Sr2ScSbO6 (I4/m, no. 87) by LDA (remark: doubtful: it includes the strain energy of another functional's geometry) => formation energy -3.08 eV per atom
CaScNi2Ga2 (P-3m1, no. 164) by HSE => formation energy -0.53 eV per atom
rhombohedral Sb (R-3m) by PET-OMAD-S (machine-learned potential) (remark: without LO-TO splitting) => top zone-centre optical mode 135 cm-1 [lab value: highest zone-centre phonon 150.8 cm⁻¹ (single crystal, 290 K, femtosecond pump-probe reflectivity)]
Cd2Zr2Zn (I4/mmm, no. 139), in the unit cell of Mg2Zr2Zn by LDA => N(E) within ~0.2 eV of EF 0.700 states/eV per atom
Li2Ga2SeSTe2 (P1, no. 1) by HSE => calculated density 4.219 g/cm3, mean nearest-neighbor separation 2.433 Å, a-axis length 6.022 Å, b-axis lattice constant 6.076 Å, c 6.902 Å, average nearest-neighbor distance around Se (CN = 4) 2.496 Å
Sr2ZnCd3Sn2Si2 (C2, no. 5), in the unit cell of Sr2ZnCd3Ge2Si2 by PET-OMat-S (machine-learned potential) (remark: without LO-TO splitting) => top zone-centre optical mode 345 cm-1
Zr2ZnN (R-3m) by HSE => N(E) within ~0.2 eV of EF 0.369 states/eV per atom, average Fermi velocity 4.849 10⁵ m/s, G_VRH 81.94 GPa, Young's modulus (Voigt–Reuss–Hill average) 203.9 GPa, elastic tensor component C11 288.6 GPa, elastic tensor component C12 66.73 GPa
In4PSb3 (P-4m2) by LDA (remark: doubtful: it includes the strain energy of another functional's geometry) => formation energy -0.08 eV per atom
zirconia (C2/m, no. 12), in the unit cell of TiO2 by r2SCAN+D3(BJ) => ε∞ (isotropic average) 4.213, direction-averaged n(0) 2.053 [lab value: unstrained ZrO2 (phase not stated): electronic permittivity 4.8 (refractive index squared), refractive index 2.19]
ZnCd4SSe4 (Imm2, no. 44) by r²SCAN => average volume per atom 26.8 A^3/atom
GeSn9 (R3m, no. 160), -1.5% isotropic strain within the (0001) plane by HSE => N(E) within ~0.2 eV of EF 0.028 states/eV per atom, total energy per atom referenced to zero strain 5.056 meV atom⁻¹, mean in-plane stress σ∥ (positive = tensile) -1.636 GPa
CaGaAlSe2S2 (P2_1, no. 4) by LDA => calculated energy band gap 1.02 eV
Ta2CN (P3m1) by AM05 => average volume per atom 13.2 A^3/atom
Ta2Nb2AsP3 (Pmm2, no. 25) by HSEsol => calculated energy band gap 0.00 eV
Zn2GaNO2 (Cmc21) by GGA-PBEsol (remark: without LO-TO splitting) => top zone-centre optical mode 702 cm-1
Mg4SiGeO8 (P3m1, no. 156) by GGA-PBEsol => ε∞ (isotropic average) 3.051, direction-averaged n(0) 1.747, optical anisotropy Δn (ne − no) 0.048
Bi2Se2IBr (Pm, no. 6), under uniaxial strain of +1.6% in the [001] direction by r2SCAN+D3(BJ) => total energy per atom referenced to zero strain 0.844 meV atom⁻¹, uniaxial tensile stress (negative in compression) 0.495 GPa
Tl2ICl (Amm2, no. 38) by optB88-vdW => calculated energy band gap 1.64 eV
Mo3Ni (Cmmm) by MACE-MPA-0 (machine-learned potential) (remark: without LO-TO splitting) => top zone-centre optical mode 198 cm-1
NaLi3B2F10 (C2/m, no. 12) by WC => average volume per atom 11.0 A^3/atom
Cd3Zn2Se2S2Te (Imm2) by GGA-PBEsol => bulk elastic modulus 56 GPa
Ca10CuAg (I4/mmm, no. 139) by PET-OMAD-S (machine-learned potential) => G_VRH 11.00 GPa, Young's modulus (Voigt–Reuss–Hill average) 28.23 GPa, highest Γ-point phonon frequency of the simulation cell 180.2 cm-1, alloy formation enthalpy from the P4/mmm parent compounds Ca5Ag and Ca5Cu 1.861 meV atom⁻¹, isotropic Poisson ratio (VRH) 0.284, longitudinal wave velocity of the polycrystalline aggregate 3.973 km/s
K2NaBi (P6_3/mmc, no. 194), -1% isotropic strain within the (0001) plane by r2SCAN-L => total energy per atom referenced to zero strain 2.000 meV atom⁻¹, mean in-plane stress σ∥ (positive = tensile) -0.352 GPa
WTi3C4 (Pmm2, no. 25) by r2SCAN+SOC => N(E) within ~0.2 eV of EF 0.695 states/eV per atom